Calculated properties

compound & space group & system & functional & K_0 [GPa] & experiment \\
\hline
Ga3Hf2Si & No. 70 & - & SevenNet-0 (machine-learned potential) & 107 & - \\
manganese monosilicide (MnSi) & No. 221 & - & DFT-r2SCAN & 254 & MnSi (P213): bulk modulus 164 GPa \\
BaOsF6 & R-3 & - & DFT-PBEsol & 32 & - \\
AlCdPd2Sr & No. 119 & - & DFT-PBEsol & 78 & - \\
HfPtIn5 & P4/mmm & - & vdW-DF-C09 & 90 & - \\
AgLaPt4 & No. 216 & - & DFT-PBEsol & 181 & - \\
Co2Lu4NiZn & No. 166 & - & DFT-PBEsol & 103 & - \\
PbTe2Zn & No. 123 & - & MACE-MPA-0 (machine-learned potential) & 40 & - \\
CaPb2S3 & No. 164 & on the lattice of CaSn2S3 & DFT-HSE06 & 70 & - \\
rock-salt GeSe & Fm-3m & at 2 GPa & r2SCAN+rVV10 & 73 & GeSe (Pnma) at ambient pressure: bulk modulus 37.9 GPa \\
Cu3Ni2Pd2Re & No. 99 & - & PET-OMat-S (machine-learned potential) & 180 & - \\
Ti3GaN2 & P63/mmc & - & MACE-MPA-0 (machine-learned potential) & 181 & - \\